Computed values

As$_2$In$_4$NP [P3m1] | HSEsol | computed band gap 0.0 eV
Cu$_2$GeHgSeTe$_3$ [Cm] | PBEsol | volume 27 Å³/atom
CdPbSeTe [P4/nmm] | WC (remark: doubtful: the gap is so narrow that the bands may be crossed or inverted) | computed band gap 0.1 eV
BPd$_6$Sc$_2$ [Fm-3m] | r2SCAN | density 9.109 g/cm³ | mean distance to the nearest neighbour 2.264 Å | lattice constant a 8.138 Å | mean distance from the Pd site to its first shell of neighbours 2.089 Å
Al$_7$Ir [Fm-3m] | r2SCAN | energy of formation -0.2 eV/atom
Ag$_4$AlMg$_3$ [I4/mmm] | HSE06 | computed band gap 0.0 eV
Ag$_3$Co$_2$InRu$_4$ [Amm2] | HISS | density of states within about 0.2 eV of the Fermi level 0.378 states/eV per atom | spin polarisation near the Fermi level -18.47 % | largest spin moment on one atom 2.276 μB
InAl3Se2Te4 [Imm2] | PET-OMat-S (machine-learned potential) (remark: without LO-TO splitting) | top optical phonon 247 cm-1
In3TeSeS2 [P-1], P-1 order with 80% unlike pairs | r2SCAN | energy of formation -0.6 eV/atom
Mo$_4$Nb$_2$W [Fmm2], +3.6% uniaxial deformation along [010], cell otherwise fixed | PET-OMAD-S (machine-learned potential) | energy relative to the unstrained cell 19.74 meV/atom | uniaxial stress, positive in tension 10.75 GPa
Cl$_4$Ge$_2$H$_2$ [P2$_1$/c], fixed Si$_2$H$_2$Cl$_4$ cell | LDA | computed band gap 3.5 eV
Ge$_2$TiV [Pmm2], (100) biaxial strain, ε = +3% | r2SCAN | density of states within about 0.2 eV of the Fermi level 0.623 states/eV per atom | mean Fermi velocity 4.265 10⁵ m/s | energy relative to the unstrained cell 18.67 meV/atom | mean in-plane stress, positive in tension 7.261 GPa
Co$_4$Pt$_5$Zn [P4/mmm] | rMS-RPBEl | net moment 0.9 μB/atom
ordered RuNi$_3$Si$_{1.5}$Ge$_{0.5}$ [Pm], ε$_{biax}$ = +1% in the (100) plane, all other strains zero | r2SCAN | mean distance to the nearest neighbour 2.314 Å | shortest distance from Si to its first shell of neighbours 2.252 Å | longest distance from Si to its first shell of neighbours 2.584 Å
BiNbO4 [Cmc21], +1.5% biaxial strain in the (001) plane | r2SCAN | volume 14 Å³/atom; vs experiment: unstrained BiNbO4 (P-1): volume 13.55 Å³/atom (diffraction)
ordered Cd$_{0.8}$Hg$_{0.2}$Se [I-4] | HSE06 | mean electron mass 0.09 m_e
ordered Mg$_{0.2}$Cd$_{0.8}$Se$_{0.4}$Te$_{0.6}$ [R3m] | r2SCAN | energy of formation -0.7 eV/atom
Cu2CdHfSe4 [I-42m], -1% uniaxial strain along [001] | PBEsol | computed smallest direct gap 1.046 eV
Rh$_2$SnU$_2$ [P4/mbm], (001) biaxial strain, ε = +1.5% | r2SCAN | net moment 0.8 μB/atom
PdSe$_2$Zr$_6$ [P-62m], pressure: 10 GPa | r2SCAN | density of states within about 0.2 eV of the Fermi level 0.487 states/eV per atom
C$_3$Ta$_2$Zr$_2$ [C2/m] | PET-OMat-S (machine-learned potential) | shear modulus (Hill average) 128.7 GPa | Young's modulus (Hill average) 316.0 GPa | Poisson's ratio (Hill average) 0.228 | longitudinal speed of sound in a polycrystal 6.028 km/s | transverse speed of sound in a polycrystal 3.579 km/s | elastic Debye temperature 493.1 K
HfInRhRu [P4/nmm] | LDA (remark: doubtful: it includes the strain energy of another functional's geometry) | energy relative to the F-43m order -11.25 meV/atom
Ba4AsS3 [Pm-3m], +2.4% biaxial strain in the (111) plane | vdW-DF-cx | density of states within about 0.2 eV of the Fermi level 0.545 states/eV per atom
Co$_3$MoNiSi$_7$ [Pmm2] | PET-OMat-S (machine-learned potential) | lowest optical phonon at the zone centre (negative if imaginary) 121.8 cm⁻¹
AlPbY$_4$Zn$_4$ [P4/m] | LDA | density of states within about 0.2 eV of the Fermi level 0.676 states/eV per atom
AgAuCe$_2$Ge$_2$ [P3m1] | WC (remark: doubtful: it includes the strain energy of another functional's geometry) | energy of formation -0.6 eV/atom
tetragonal potassium niobium oxide, +1.8% shear, axes [110] and [001] | GW (G₀W₀@r²SCAN) | computed smallest direct gap 4.476 eV
Ag$_8$In$_2$Sb [C2/m] | LDA | density of states within about 0.4 eV of the Fermi level 0.260 states/eV per atom
Br$_5$Cs$_2$OTa [I4mm], pressure: 4.5 GPa | r2SCAN | computed smallest direct gap 1.994 eV
HfLi$_4$Zn [F-43m] | r2SCAN | density of states within about 0.2 eV of the Fermi level 0.326 states/eV per atom
FeLa$_2$NiO$_6$ [R-3] | PBEsol (remark: doubtful: the cells may be in different spin or electronic states, so their differences needn't come from the stated change) | energy of formation -2.4 eV/atom
C2H4Sb4 [Cc], at 3 GPa | HSE06+D3(BJ) | computed band gap 0.0 eV